## orthorhombic Ga3PAsSb [Imm2, orthorhombic], (100) slab, 8.2 Å thick
WC results
calculated lowest direct band-gap energy E_dir: 0.615 eV

## monoclinic ordered W0.5Mo0.5O3 [Pm, monoclinic]
PBE results
calculated lowest direct band-gap energy E_dir: 2.273 eV

## HfSiC2 [P3m1], (11-20) surface, 8.3 Å film
HSE03 results
calculated lowest direct band-gap energy E_dir: 1.232 eV

## monoclinic Mg2ZnSi3N6 [Cm, monoclinic], (010) slab, 13.8 Å thick
HSE06@PBE results
calculated lowest direct band-gap energy E_dir: 2.510 eV

## monoclinic Bi2Sb2S3Te3 [Cm, monoclinic], isolated sheet, 1-layer slab
LDA results
calculated lowest direct band-gap energy E_dir: 0.958 eV

## alpha-cristobalite-like CO2 [P41212], (001) surface, 4.2 Å film
HSE06 results
calculated lowest direct band-gap energy E_dir: 7.589 eV

## trigonal ordered GaTe0.5Se0.5 [P3m1, trigonal], isolated sheet, 4 ML
HSE06@PBE results
calculated lowest direct band-gap energy E_dir: 1.236 eV
experiment: GaTe0.5Se0.5 (alloy, monoclinic, C2/m): band gap 1.8 eV (nanostructure, photoluminescence)

## orthorhombic SnO2 (tin dioxide) [Pbca, orthorhombic], (010) slab, 4.8 Å thick
HSE03 results
calculated lowest direct band-gap energy E_dir: 3.733 eV
experiment: bulk SnO2 (P42/mnm): band gap 3.5 eV (approximate)

## wurtzite mercury selenide [P63mc, hexagonal], (11-20) slab, 4.3 Å thick
HSE06 results
calculated lowest direct band-gap energy E_dir: 2.204 eV
experiment: bulk HgSe (F-43m): band gap 0.0 eV (zero-gap material)

## rhombohedral Cd3Hg2S3Se2 [R3m, rhombohedral], (11-20) slab, 8.6 Å thick
r2SCAN results
calculated lowest direct band-gap energy E_dir: 1.437 eV

## θ-alumina, (100) slab, 17.4 Å thick
PBE results
calculated lowest direct band-gap energy E_dir: 4.477 eV
experiment: bulk Al2O3 (α, R-3c): band gap 8.7 eV (single crystal)

## BiSbSeTe2 [R3m], sheet, 2 layers
HSE06@PBE results
calculated lowest direct band-gap energy E_dir: 0.734 eV